Computed values

We ran HSE06 with independent particles, at long wavelengths on CaNaO₆TaTi (P2₁) (wavelength: 365) and found that its long-wavelength refractive index (HSE06-IPA) is 2.07 and its static birefringence Δn (HSE06, IPA) is 0.023.

We ran DFT (r2SCAN) on Cs₂GaORbS₂ (P2₁/c) and found that its ρ is 3.96 g/cm3, its energy relative to competing phases is 0 meV/atom and its energy of cohesion is 3.46 eV per atom.

When silver orthoborate (Ag₃BO₃) (R32) is calculated with r²SCAN+rVV10, the cell volume per atom is 13.0 A^3/atom. In the lab, it shows a volume of 13.59 Å³/atom (diffraction).

When Ba₃NaO₂ (011) (Pmmn) is calculated with DFT (r2SCAN), the specific surface energy is 0.25 J/m^2.

We ran DFT (r2SCAN) on Ti3Sn7O20 (Cmmm) and found that its static dielectric constant ε_0 is 21.7.

We ran DFT (r2SCAN) on Cu₂SeTe₂Zr (C2/m) and found that its ΔE_f is -0.72 eV per atom.

We ran an optimally tuned hybrid (PBE-based) on Cu₃LiRe₆S₈Te₃ (R-3c) and found that its tuned SR EXX fraction is 27.8 % and its spread Ω of the Wannier function used in the optimal tuning is 3.43 Å².

We ran DFT (r2SCAN) on Mo₃Si₃Tc₂ (Fmmm) and found that its calculated energy band gap is 0.00 eV.

When BiCs₃SbY (Pccm) is calculated with Boltzmann equation in r²SCAN, the fractional contribution of intermode tunnelling to κ_ph at T = 300 K from the phonon Boltzmann equation in r2SCAN is 21.43 %, the κ_L anisotropy (max/min) at 300 K from the r²SCAN phonon BTE is 2.27, the r2SCAN BTE phonon thermal conductivity κ_ph in the direction of poorest heat conduction at 300 K is 0.27 W/(m·K), the mean relative phonon linewidth at 300 K (BTE, r2SCAN) is 4.04 % and the Tr(κ_L)/3 (r2SCAN, T = 300 K) is 0.40 W/(m·K).

We ran r²SCAN+rVV10 on titanium nitride fluoride (TiNF) (P4/nmm) and found that its ΔE_f is -2.54 eV per atom.

We ran DFT (r2SCAN) on Mo5SiAs2 (I4/mcm) and found that its cell volume per atom is 14.8 A^3/atom.

We ran r²SCAN+rVV10 on GeMg₂Ni₃ (P6₃/mmc) and found that its calculated energy band gap is 0.00 eV.